[HISS] monoclinic Pd3Au2Ga2 (C2/m): calculated band gap = 0.00 eV
[DFT-r2SCAN] rhombohedral In6PAs5 (R3) (remark: doubtful: the gap is so narrow that the bands may be inverted): average electron effective mass = 0.02 m_e
[r2SCAN+rVV10] FeTi2Si2 (C2/m): R at 589 nm = 53.12 %, refractive index n (λ = 589 nm) = 3.266, Im(ñ) at 589 nm = 3.110, refractive index n (λ = 193 nm) = 2.031, Im(ñ) at 193 nm = 2.034
[DFT-PBEsol] Rh5Pd (P-3m1): D(E) averaged from about 0.2 eV below to about 0.2 eV above EF = 1.385 states/eV per atom
[DFT-PBEsol] Mg2PbCl6 (P-31m) (remark: doubtful): directionally averaged hole effective mass (harmonic mean) = 1.272 m_e
[EAM (force field)] Ta2Ni3 (P4/nmm), -1% biaxial strain in the (001) plane (remark: doubtful: it relaxed to a cell whose proportions differ from the given one's by over 8%): volume per atom = 13.2 Å^3/atom
[MACE-MPA-0 (machine-learned potential)] monoclinic HfSiGe2O8 (C2/m), C2/m ordering, 67% unlike pairs: volume per atom = 9.9 Å^3/atom
[GFN1-xTB (tight binding)] cubic Cu (Fm-3m), +3% strain applied along the [001] axis: strain energy Es = 1.619 meV atom⁻¹, uniaxial tensile stress (negative in compression) = 1.213 GPa
[DFT-r2SCAN] cubic NbMnRhAl (F-43m): G_VRH = 120.0 GPa, Hill-averaged Young's modulus = 305.2 GPa, C11 = 383.3 GPa, C12 = 142.8 GPa, C44 = 119.8 GPa
[DFT-PBEsol] trigonal Ag2PtF6 (P-3m1), using the K2PtF6 cell parameters (remark: without LO-TO splitting): highest Γ-point phonon frequency = 564 cm⁻¹
[DFT-PBEsol] tetragonal Hf5Fe4Ga (P4/mmm) (remark: doubtful): near-EF spin polarization = 49.01 %
[DFT-HSE06] tetragonal Ta4Rh5P5 (I-4), at 4 GPa: volume per atom = 16.7 Å^3/atom
[rVV10] rhombohedral CsCoS2 (R3m): directionally averaged hole effective mass (harmonic mean) = 1.984 m_e
[r2SCAN+D3(BJ)] triclinic C12H4N2S2 (P-1): volume per atom = 12.1 Å^3/atom; vs observed: volume = 12.47 Å³/atom (150 K, diffraction)
[HSE12s] hexagonal Ti2PSb (P63/mmc), -2% strain applied along the [11-20] axis: volume per atom = 17.4 Å^3/atom
[rVV10] trigonal TiVHf2S8 (P-3m1): volume per atom = 20.8 Å^3/atom
[PET-OMat-S (machine-learned potential)] rhombohedral Mn3NiS6 (R-3): C44 = 31.73 GPa, ν (Hill average) = 0.217, longitudinal sound velocity vl (polycrystalline) = 4.941 km/s, transverse wave speed cT in a polycrystalline solid = 2.971 km/s, Debye temperature from elastic constants = 388.9 K
[DFT-HSE06] hexagonal GeC (P63/mmc), -3.6% strain applied along the [0001] axis: calculated band gap = 0.76 eV
[SG4] B4NP2As (P3m1), at 7.5 GPa: volume per atom = 10.2 Å^3/atom
[DFT-HSE06] Fe3CoMn2 (C2/m): calculated band gap = 0.00 eV
[PET-OMat-S (machine-learned potential)] GaAl3B2N6 (P3m1): enthalpy of formation = -0.93 eV atom⁻¹
[optPBE-vdW] tetragonal Na2TlPSe4 (I-42m), using the Na2TlPS4 cell parameters: average electron effective mass = 1.61 m_e
[DFT (LDA)] NbPt3 (I4/mmm), +2.4% biaxial strain in the (001) plane: ⟨vF⟩ = 4.386 10⁵ m/s
[DFT-r2SCAN] chalcopyrite CuBSe2 (I-42d), at 3 GPa: directionally averaged hole effective mass (harmonic mean) = 0.383 m_e